First-principles data

Task: estimate the PBEsol result for 2H-gallium monophosphide (under uniaxial strain of +1.6% in the [112̄0] direction).
Answer: calculated E_g 1.1 eV
In experiments on GaP (P63mc), the band gap is 2.19 eV (nanostructure, film, 10 K, photoluminescence excitation).

Q: What does vdW-DF give for Mg2Zn2Se3Te (Pm)?
A: The directionally averaged hole effective mass (harmonic mean) is 0.324 m0.

Q: What does r²SCAN give for CrB-type SrSi (Cmcm)?
A: The V/N is 28 A^3/atom.
When it is measured, the volume is 27.64 Å³/atom (diffraction).

Task: estimate the PBEsol result for ordered FeAs₀.₅Sb₀.₅ (Amm2) (under biaxial strain of +3% in the (001) plane).
Answer: length of lattice vector a 5.124 Å, lattice constant b 11.68 Å, c-axis lattice parameter 6.186 Å, mass density 8.297 g/cc, nearest-neighbor distance averaged over all atoms 2.426 Å and shortest center-to-vertex distance in the As coordination polyhedron 2.345 Å

Q: What does LDA give for Ru₃TaTi₂ (P4/mmm)?
A: The E_f is -0.6 eV per atom.

Task: estimate the r²SCAN result for ordered In₀.₄Ga₀.₄Al₀.₂As (R3m) (R3m-ordered, unlike-pair fraction 21%).
Answer: energy relative to the R3m ordering with 43% unlike pairs 0.310 meV per atom

Q: What does r²SCAN give for ordered In₀.₅Ga₀.₂₅Al₀.₂₅As (Cm)?
A: The directionally averaged hole effective mass (harmonic mean) is 0.115 m0.

Q: What does SCAN give for titanium(III) oxyfluoride (R3̄m) (+1% (0001) biaxial strain, out-of-plane dimension fixed)?
A: The near-Fermi-level density of states (DOS, window half-width ≈ 0.2 eV) is 0.625 states/eV per atom, the near-E_F spin polarization is 100 % and the maximum spin magnetic moment on a single atom is 0.956 Bohr magnetons.

Q: What does PBE give for Al₂InBN₄ (Pm)?
A: The directionally averaged hole effective mass (harmonic mean) is 0.665 m0.

Task: estimate the PBE result for PtPdGeSi (Pm) (-4.5% (100) biaxial strain, out-of-plane dimension fixed).
Answer: nearest-neighbor distance averaged over all atoms 2.433 Å, shortest center-to-vertex distance in the Si coordination polyhedron 2.411 Å and longest Si–X distance (X = first-shell neighbor) 2.865 Å

Q: What does MACE-MPA-0+D3(BJ) (machine-learned potential) give for Al₂ScInS₆ (Cm)?
A: The arithmetic mean of the Voigt and Reuss shear moduli is 25.44 GPa, the Hill Young's modulus E_H is 67.04 GPa, the Poisson's ratio (Hill) is 0.317, the polycrystalline longitudinal sound velocity is 5.366 km/s, the shear sound speed (polycrystalline) is 2.775 km/s and the Debye temperature from elastic constants is 338.4 K.

Task: estimate the SevenNet-l3i5 (machine-learned potential) result for TiNi₃PtSi (P3m1).
Answer: V/N 13 A^3/atom